Crystal; Symmetry; System; Method; Remark; Result; lab value
Al2 Ga1 In1 S6; Cm; -; PBE; -; me* 0.18 m0; -
Li1 Mg1 Sn1; F-43m; uniaxially strained by +2% along [111]; PBEsol; -; "electronic density of states near the Fermi level (within about 0.2 eV) 0.433 states/eV per atom; Fermi velocity averaged over the Fermi surface 8.250 10⁵ m/s; E_strain 0.957 meV per atom"; -
dibismuth tritelluride; R-3m; (0001) biaxial strain, ε∥ = +1.6%, ε⊥ = 0; PET-OMAD-S+D3(BJ) (machine-learned potential); without LO-TO splitting; highest optical phonon frequency at Γ 132 1/cm; unstrained Bi2Te3 (R-3m): highest zone-centre phonon = 134 cm⁻¹ (single crystal, 298 K, A1g Raman mode, bulk, Raman spectroscopy)
Cd1 Se1 Te1 Zn1; P3m1; uniaxial ε_[11-20] = +2.4%, ε⊥ = 0; Stillinger-Weber (force field); -; "E_strain 4.134 meV per atom; uniaxial stress σ (positive in tension) 1.978 GPa"; -
α-calcium orthosilicate; P-3m1; -; HSE06@PBE; -; computed electronic band gap 6.0 eV; -
N3 P2 Sc5; R-3m; -; PET-OMat-S (machine-learned potential); -; bulk modulus 147 GPa; -
orthorhombic perovskite sodium nickel trifluoride; -; -; PBE+U; -; ΔEf -2.6 eV/atom; -
W3MoO12; P4; -; MACE-MPA-0 (machine-learned potential); -; lowest zone-center optical phonon frequency (negative if imaginary) -100.5 1/cm; -
Cr3 La2 Li2 O10; Immm; -; r2SCAN; -; largest single-site spin moment (m_max) 2.060 μB; -
CdZn5SeTe5; P3m1; -; PBE; -; me* 0.11 m0; -
rutile TaO2; P42/mnm; -; PBE; -; mean atomic volume 12 Å³ per atom; TaO2 (I41/a): volume = 11.31 Å³/atom (diffraction)
ditantalum pentoxide; Cmmm; biaxially strained by +1.5% in the (001) plane; PBE; doubtful; lowest zone-center optical phonon frequency (negative if imaginary) -55.50 1/cm; -
Ge1 Mn1 Ni2; Fm-3m; in the Ni2MnSn lattice; r2SCAN; -; "electronic density of states near the Fermi level (within about 0.2 eV) 0.685 states/eV per atom; Fermi velocity averaged over the Fermi surface 4.227 10⁵ m/s; spin polarization around the Fermi energy -35.05 %; largest single-site spin moment (m_max) 3.919 μB"; -
ordered Sc0.5Al0.5N; P3m1; -; HSE06; -; computed smallest valence-to-conduction band gap at the same k-point 4.408 eV; -
Ba1 O6 Pb1 Sn2; P4/mmm; uniaxially strained by +0.8% along [110]; PBEsol; -; mean atomic volume 14 Å³ per atom; -
Ge4 Sc1 Ta1; F222; uniaxially strained by +0.8% along [100]; PET-OMat-S (machine-learned potential); -; "E_strain 0.672 meV per atom; uniaxial stress σ (positive in tension) 1.530 GPa"; -